First-principles data

With DFT (PBE), we obtain for Ti5Sn3 (space group P63/mcm) (+1.2% biaxial strain in the (0001) plane) a volume of 19.6 Å³ per atom. In experiments on unstrained Ti5Sn3 (P63/mcm), the volume is 19.13 Å³/atom (diffraction).
Calculations on β-moly disilicide with DFT-LDA yield a lattice constant a of 4.551 Å, a lattice constant c of 6.531 Å, a density of 6.470 g/cm³ and a mean distance to the nearest neighbour of 2.538 Å. When it is measured, a = 4.605, c = 6.56 Å (CrSi2 type, low-temperature phase) and the density is 6.29 g/cm³ (C40, hexagonal, X-ray).
With PBE+D3(BJ), we obtain for hexagonal IMoP (space group P-6m2) a volume of 19.9 Å³ per atom.
With MACE-MPA-0 (machine-learned potential), we obtain for rhombohedral ordered Sn₀.₄Si₀.₆C (space group R3m) (+3% biaxial strain in the (10-10) plane, other dimensions held) an energy relative to the unstrained cell of 28.37 meV/atom and a mean in-plane stress, positive in tension of 11.02 GPa.
With PBE0, we obtain for trigonal AsGa₃P₂ (space group P3m1) a calculated smallest direct gap of 3.041 eV.
Calculations on CdZnS2 (space group P-4m2) with DFT (PBE) (remark: without LO-TO splitting) yield a top optical phonon of 291 cm⁻¹.
Calculations on calcite (calcium carbonate) with PBE0@PBE yield a calculated band gap of 7.93 eV.
Calculations on monoclinic LiO₂Y (space group P2₁/c) (-1.2% uniaxial strain along [010]) with DFT (PBEsol) yield a calculated band gap of 4.19 eV.
With DFT (PBEsol), we obtain for a sheet of Sb2SeTe2 (+1.5% biaxial strain in its plane) a mean distance to the nearest neighbour of 2.949 Å, a height between the outermost atoms of 7.114 Å, a shortest distance from Se to its first shell of neighbours of 2.818 Å and a longest distance from Se to its first shell of neighbours of 2.818 Å.
With GLLB-SC, we obtain for monoclinic ordered MoTe₀.₇₅S₁.₂₅ (space group Cm) (-0.5% biaxial strain in the (100) plane) a mean electron mass of 0.58 electron masses.
Calculations on monoclinic InSb₃Se₃Te₃ (space group Cm) with PBE+D3(BJ) yield a density of 6.246 g/cm³, a mean distance to the nearest neighbour of 2.761 Å, a lattice constant a of 14.67 Å, a lattice constant b of 4.056 Å, a lattice constant c of 9.862 Å and a β of the conventional cell of 94.67 °.
Calculations on Y6MoO12 (space group R-3) with MACE-MPA-0 (machine-learned potential) yield a volume of 14.0 Å³ per atom.
Calculations on Co2NiSi6 (space group P-3m1) with DFT-LDA yield an energy of formation of -0.60 eV per atom.
With DFT (PBEsol), we obtain for orthorhombic TiTaC (titanium tantalum carbide) (space group Imma) (+0.75% biaxial strain in the (001) plane) an energy relative to the unstrained cell of 0.317 meV/atom and a mean in-plane stress, positive in tension of 0.222 GPa.
With MACE-MPA-0 (machine-learned potential), we obtain for monoclinic GeHf₂O₆ (space group C2) a lowest optical phonon at the zone centre (negative if imaginary) of 91.47 cm⁻¹.
With DFT (r2SCAN), we obtain for trigonal GeSSe (space group P3m1) (remark: doubtful: it includes the strain energy of another functional's geometry) an energy of formation of -0.20 eV per atom.